Computed values

crystal  space group  system  experiment  functional  remark  maximum zone-center phonon frequency (no LO-TO splitting) [cm^-1]
tetragonal K₂MnCoF₆  P4/mmm, #123  -  -  PET-OMat-S (machine-learned potential)  not the ground state; without LO-TO splitting  433
trigonal Al₃As₂Sb  P3m1, #156  -  -  SevenNet-l3i5 (machine-learned potential)  without LO-TO splitting  360
orthorhombic Li₂SbNbO₆  Amm2, #38  -  -  SevenNet-0 (machine-learned potential)  without LO-TO splitting  858
auricupride (AuCu₃)  -  +2% uniaxial strain along [001]  -  AM05  without LO-TO splitting  252
In4PAs3  P-43m  -0.8% uniaxial strain along [111]  -  PET-OMAD-S (machine-learned potential)  without LO-TO splitting  300
orthorhombic Ta₂NbC₃  Immm, #71  -  -  MACE-MPA-0 (machine-learned potential)  without LO-TO splitting  627
alpha-PbO2-type titanium dioxide  -  +1% uniaxial strain along [001], other dimensions held  unstrained TiO2 (rutile, P42/mnm): highest zone-centre phonon 826 cm⁻¹ (Raman-active B2g mode)  PBEsol  without LO-TO splitting  797
NaYCdN2  P-4m2  -  -  PET-MAD-S 1.6 (machine-learned potential)  without LO-TO splitting  417
WMoS₄  -  2D sheet, +1% uniaxial strain in its plane, at right angles to a shortest lattice vector  -  PBEsol  without LO-TO splitting  458
cubic cuprous oxide  Pn-3m, #224  -1.5% uniaxial strain along [001]  unstrained Cu2O (cuprite, Pn-3m): highest zone-centre phonon 605 cm⁻¹ (single crystal, infrared reflectance with Kramers-Kronig transformation)  PBE  without LO-TO splitting  622
cubic Sr₂WReO₆  Fm-3m, #225  -  -  SevenNet-l3i5 (machine-learned potential)  without LO-TO splitting  578
orthorhombic Nb₂V₃Mo₃  Pmm2, #25  -  -  PET-OMat-S (machine-learned potential)  without LO-TO splitting  288